{"compound": "KO₃Ta", "space_group": "#221", "system": "temperature: 300", "method": "Boltzmann equation in the hybrid HSE06", "mean lattice thermal conductivity in HSE06 at 300 K [W/(m K)]": 6.4, "lattice thermal conductivity in its worst direction at 300 K by the Boltzmann equation in HSE06 [W/(m K)]": 6.43, "ratio of the best direction's lattice thermal conductivity to the worst's at 300 K by the Boltzmann equation in HSE06": 1.00, "mean width of the phonons, as a share of their frequency, at 300 K by the Boltzmann equation in HSE06 [%]": 4.74, "share of the lattice thermal conductivity that is tunnelling between modes at 300 K by the Boltzmann equation in HSE06 [%]": 9.98, "experiment": "thermal conductivity 13.1 W/(m K) (300 K)"}
{"compound": "LiSiY", "space_group": "#194", "system": "(101̄3) facet", "method": "GGA-PBEsol", "surface energy [J/m²]": 1.19}
{"compound": "BeMgSe₂", "space_group": "#122", "method": "r2SCAN+rVV10, Reuss's bound at 300 K", "Reuss bulk modulus at 300 K by r2SCAN [GPa]": 61.7}
{"compound": "O₄Si₁₂ThY₂", "space_group": "#166", "method": "HSE", "calculated band gap [eV]": 1.29}
{"compound": "K2TeSe", "space_group": "Pnma", "method": "r2SCAN with independent particles and HSE06's gap, where absorption reaches 1 per μm", "remark": "by direct transitions alone, 0.70 eV above the indirect gap", "photon energy at which absorption reaches 1 per μm [eV]": 2.93}
{"compound": "Hf2AlC MAX phase", "space_group": "P63/mmc", "method": "the bands' velocities (r2SCAN, with PBEsol's spin-orbit correction)", "plasma energy in r2SCAN, with any correction for spin-orbit coupling [eV]": 4.22}
{"compound": "3R-CuFeO₂", "system": "temperature: 300", "method": "HSE", "remark": "without scattering by spins", "lattice thermal conductivity in its best direction at 300 K by the Boltzmann equation in HSE06 [W/(m K)]": 35.40, "mean lattice thermal conductivity with one isotope of each element at 300 K by the Boltzmann equation in HSE06 [W/(m K)]": 25.00, "lattice thermal conductivity along a at 300 K by the Boltzmann equation in HSE06 [W/(m K)]": 19.10, "lattice thermal conductivity along b at 300 K by the Boltzmann equation in HSE06 [W/(m K)]": 19.10, "lattice thermal conductivity along c at 300 K by the Boltzmann equation in HSE06 [W/(m K)]": 35.40, "experiment": "thermal conductivity 8.6 W/(m K) (301 K), thermal conductivity 6 W/(m K) (304 K)"}
{"compound": "NiWN2", "space_group": "P63/mmc", "method": "r²SCAN", "bulk modulus [GPa]": 296}